Li2Cs2SeTe (space group P4mm); SevenNet-0 (machine-learned potential); stiffness matrix element C44 10.07 GPa; Voigt-Reuss-Hill Poisson ratio ν_VRH 0.257; longitudinal acoustic velocity (polycrystalline average) 2.693 km s⁻¹; shear sound speed (polycrystalline) 1.541 km s⁻¹; Debye temperature from elastic constants 159.3 K
In3Al3P5Bi (space group P3m1); PET-MAD-S 1.6 (machine-learned potential); stiffness matrix element C44 26.05 GPa; Voigt-Reuss-Hill Poisson ratio ν_VRH 0.307; longitudinal acoustic velocity (polycrystalline average) 4.827 km s⁻¹; shear sound speed (polycrystalline) 2.546 km s⁻¹; Debye temperature from elastic constants 291.4 K
B5P2As2Sb (space group R3m); MACE-MPA-0 (machine-learned potential); stiffness matrix element C44 58.87 GPa; Voigt-Reuss-Hill Poisson ratio ν_VRH 0.303; empirically predicted hardness HV 10.33 GPa; longitudinal acoustic velocity (polycrystalline average) 7.219 km s⁻¹; shear sound speed (polycrystalline) 3.837 km s⁻¹; Debye temperature from elastic constants 531.5 K
Ge4SSeTe2 (space group R3m); PET-OMat-S (machine-learned potential); stiffness matrix element C44 24.18 GPa; Voigt-Reuss-Hill Poisson ratio ν_VRH 0.256; longitudinal acoustic velocity (polycrystalline average) 3.302 km s⁻¹; shear sound speed (polycrystalline) 1.892 km s⁻¹; Debye temperature from elastic constants 212.9 K
Zn2CdMgTe4 (space group R3m); MACE-MPA-0 (machine-learned potential); stiffness matrix element C44 13.02 GPa; Voigt-Reuss-Hill Poisson ratio ν_VRH 0.325; longitudinal acoustic velocity (polycrystalline average) 3.490 km s⁻¹; shear sound speed (polycrystalline) 1.778 km s⁻¹; Debye temperature from elastic constants 185.4 K
Be2SrP2 (space group P-3m1); PET-OMAD-S+D3(BJ) (machine-learned potential); stiffness matrix element C44 52.74 GPa; Voigt-Reuss-Hill Poisson ratio ν_VRH 0.220; longitudinal acoustic velocity (polycrystalline average) 6.914 km s⁻¹; shear sound speed (polycrystalline) 4.142 km s⁻¹; Debye temperature from elastic constants 537.9 K
RhIrScMg (space group F-43m); PBEsol; stiffness matrix element C44 82.75 GPa; Voigt-Reuss-Hill Poisson ratio ν_VRH 0.299; longitudinal acoustic velocity (polycrystalline average) 5.085 km s⁻¹; shear sound speed (polycrystalline) 2.725 km s⁻¹; Debye temperature from elastic constants 364.0 K
Gd3MgO (space group Pm-3m); HSE06 (remark: not the ground state); stiffness matrix element C44 44.97 GPa; maximum local spin moment 7.122 Bohr magnetons; Voigt-Reuss-Hill Poisson ratio ν_VRH 0.255; longitudinal acoustic velocity (polycrystalline average) 4.015 km s⁻¹; shear sound speed (polycrystalline) 2.303 km s⁻¹; Debye temperature from elastic constants 265.6 K
RhCrHf2 (space group P4/mmm); PET-OMat-S (machine-learned potential); stiffness matrix element C44 66.24 GPa; Voigt-Reuss-Hill Poisson ratio ν_VRH 0.322; longitudinal acoustic velocity (polycrystalline average) 4.356 km s⁻¹; shear sound speed (polycrystalline) 2.232 km s⁻¹; Debye temperature from elastic constants 289.8 K
TiSrLi2O4 (space group I-42m); rigid-ion Morse (force field); stiffness matrix element C44 28.37 GPa; Voigt-Reuss-Hill Poisson ratio ν_VRH 0.310; longitudinal acoustic velocity (polycrystalline average) 6.014 km s⁻¹; shear sound speed (polycrystalline) 3.156 km s⁻¹; Debye temperature from elastic constants 455.1 K
GaMgNiRu (space group F-43m); rVV10; stiffness matrix element C44 85.42 GPa; Voigt-Reuss-Hill Poisson ratio ν_VRH 0.290; longitudinal acoustic velocity (polycrystalline average) 5.542 km s⁻¹; shear sound speed (polycrystalline) 3.015 km s⁻¹; Debye temperature from elastic constants 416.6 K
Sn2Pd (space group Fm-3m); HSE06; stiffness matrix element C44 23.51 GPa; Voigt-Reuss-Hill Poisson ratio ν_VRH 0.378; longitudinal acoustic velocity (polycrystalline average) 3.810 km s⁻¹; shear sound speed (polycrystalline) 1.688 km s⁻¹; Debye temperature from elastic constants 200.8 K; vs observed: Sn2Pd (tetragonal, I41/acd): Debye temperature = 172.2 K (calorimetric, low-temperature heat capacity)
TiZnIn2 (space group P4/mmm); PET-OMAD-S (machine-learned potential); stiffness matrix element C44 45.31 GPa; Voigt-Reuss-Hill Poisson ratio ν_VRH 0.296; longitudinal acoustic velocity (polycrystalline average) 4.313 km s⁻¹; shear sound speed (polycrystalline) 2.321 km s⁻¹; Debye temperature from elastic constants 293.4 K
CdB2GeO6 (space group R-3); PET-OMAD-S (machine-learned potential); stiffness matrix element C44 48.24 GPa; Voigt-Reuss-Hill Poisson ratio ν_VRH 0.305; longitudinal acoustic velocity (polycrystalline average) 6.912 km s⁻¹; shear sound speed (polycrystalline) 3.661 km s⁻¹; Debye temperature from elastic constants 571.1 K
Pb2CdMgP4 (space group I-4); PET-OMat-S+D3(BJ) (machine-learned potential); stiffness matrix element C44 29.99 GPa; Voigt-Reuss-Hill Poisson ratio ν_VRH 0.328; longitudinal acoustic velocity (polycrystalline average) 3.894 km s⁻¹; shear sound speed (polycrystalline) 1.970 km s⁻¹; Debye temperature from elastic constants 220.9 K
CaRuCoSi2 (space group I-4m2); MACE-MPA-0 (machine-learned potential); stiffness matrix element C44 59.99 GPa; Voigt-Reuss-Hill Poisson ratio ν_VRH 0.259; longitudinal acoustic velocity (polycrystalline average) 5.965 km s⁻¹; shear sound speed (polycrystalline) 3.403 km s⁻¹; Debye temperature from elastic constants 445.1 K
Hg6S3Se2Te (space group P3m1); PBEsol; stiffness matrix element C44 11.56 GPa; Voigt-Reuss-Hill Poisson ratio ν_VRH 0.378; longitudinal acoustic velocity (polycrystalline average) 3.003 km s⁻¹; shear sound speed (polycrystalline) 1.330 km s⁻¹; Debye temperature from elastic constants 147.3 K
Zn4Be4S5Se3 (space group P3m1); PET-MAD-S 1.6 (machine-learned potential); stiffness matrix element C44 38.10 GPa; Voigt-Reuss-Hill Poisson ratio ν_VRH 0.265; longitudinal acoustic velocity (polycrystalline average) 5.815 km s⁻¹; shear sound speed (polycrystalline) 3.289 km s⁻¹; Debye temperature from elastic constants 414.9 K
Zn2Cd3Te5 (space group I-4m2); PET-OMAD-S (machine-learned potential); stiffness matrix element C44 23.70 GPa; Voigt-Reuss-Hill Poisson ratio ν_VRH 0.321; longitudinal acoustic velocity (polycrystalline average) 3.357 km s⁻¹; shear sound speed (polycrystalline) 1.723 km s⁻¹; Debye temperature from elastic constants 181.6 K
InTi2HfB (space group P4/mmm); PET-OMat-S (machine-learned potential); stiffness matrix element C44 66.58 GPa; Voigt-Reuss-Hill Poisson ratio ν_VRH 0.220; longitudinal acoustic velocity (polycrystalline average) 5.532 km s⁻¹; shear sound speed (polycrystalline) 3.317 km s⁻¹; Debye temperature from elastic constants 421.7 K
AuNi2 (space group I4/mmm); PET-OMat-S (machine-learned potential); stiffness matrix element C44 93.55 GPa; Voigt-Reuss-Hill Poisson ratio ν_VRH 0.374; longitudinal acoustic velocity (polycrystalline average) 4.205 km s⁻¹; shear sound speed (polycrystalline) 1.884 km s⁻¹; Debye temperature from elastic constants 268.0 K
Ni3ZrSi2 (space group P6/mmm); HSE06 (remark: doubtful); stiffness matrix element C44 110.0 GPa; Voigt-Reuss-Hill Poisson ratio ν_VRH 0.239; longitudinal acoustic velocity (polycrystalline average) 7.136 km s⁻¹; shear sound speed (polycrystalline) 4.181 km s⁻¹; Debye temperature from elastic constants 588.4 K
Zr3N2S (space group P63/mmc); MACE-MPA-0 (machine-learned potential); stiffness matrix element C44 124.4 GPa; Voigt-Reuss-Hill Poisson ratio ν_VRH 0.273; longitudinal acoustic velocity (polycrystalline average) 7.286 km s⁻¹; shear sound speed (polycrystalline) 4.072 km s⁻¹; Debye temperature from elastic constants 559.3 K
In4AlAs5 (space group R3m); PBEsol; stiffness matrix element C44 24.86 GPa; Voigt-Reuss-Hill Poisson ratio ν_VRH 0.291; empirically predicted hardness HV 4.250 GPa; longitudinal acoustic velocity (polycrystalline average) 4.255 km s⁻¹; shear sound speed (polycrystalline) 2.309 km s⁻¹; Debye temperature from elastic constants 255.4 K
scheelite-type lutetium orthovanadate; PBEsol; stiffness matrix element C44 58.72 GPa; Voigt-Reuss-Hill Poisson ratio ν_VRH 0.331; longitudinal acoustic velocity (polycrystalline average) 5.848 km s⁻¹; shear sound speed (polycrystalline) 2.939 km s⁻¹; Debye temperature from elastic constants 438.1 K
ZnCaCl4 (space group I41/a); PBEsol; stiffness matrix element C44 12.59 GPa; max. Γ phonon freq. (computed cell) 295.1 1/cm; Voigt-Reuss-Hill Poisson ratio ν_VRH 0.334; longitudinal acoustic velocity (polycrystalline average) 4.545 km s⁻¹; shear sound speed (polycrystalline) 2.271 km s⁻¹; Debye temperature from elastic constants 268.1 K
CdPb2Se2Te (space group P3m1); MACE-MPA-0 (machine-learned potential); stiffness matrix element C44 18.99 GPa; Voigt-Reuss-Hill Poisson ratio ν_VRH 0.329; longitudinal acoustic velocity (polycrystalline average) 2.905 km s⁻¹; shear sound speed (polycrystalline) 1.467 km s⁻¹; Debye temperature from elastic constants 158.3 K
MnPd5 (space group P-62m); SevenNet-0 (machine-learned potential) (remark: not the ground state); stiffness matrix element C44 26.74 GPa; Voigt-Reuss-Hill Poisson ratio ν_VRH 0.391; longitudinal acoustic velocity (polycrystalline average) 4.215 km s⁻¹; shear sound speed (polycrystalline) 1.783 km s⁻¹; Debye temperature from elastic constants 241.6 K
AlZnCuPd (space group F-43m); HSE06; stiffness matrix element C44 84.46 GPa; Voigt-Reuss-Hill Poisson ratio ν_VRH 0.358
Mo5Ta2Ti (space group I4/mmm); EAM (force field); stiffness matrix element C44 103.8 GPa; Voigt-Reuss-Hill Poisson ratio ν_VRH 0.312; longitudinal acoustic velocity (polycrystalline average) 5.573 km s⁻¹; shear sound speed (polycrystalline) 2.916 km s⁻¹; Debye temperature from elastic constants 383.0 K
Ga2AsBi (space group I-42d); PET-OMat-S (machine-learned potential); stiffness matrix element C44 36.12 GPa; max. Γ phonon freq. (computed cell) 229.0 1/cm; Voigt-Reuss-Hill Poisson ratio ν_VRH 0.238; longitudinal acoustic velocity (polycrystalline average) 3.600 km s⁻¹; shear sound speed (polycrystalline) 2.111 km s⁻¹; Debye temperature from elastic constants 228.6 K
Ti2Ni3Al (space group P4/mmm); PET-OMat-S (machine-learned potential); stiffness matrix element C44 60.50 GPa; Voigt-Reuss-Hill Poisson ratio ν_VRH 0.409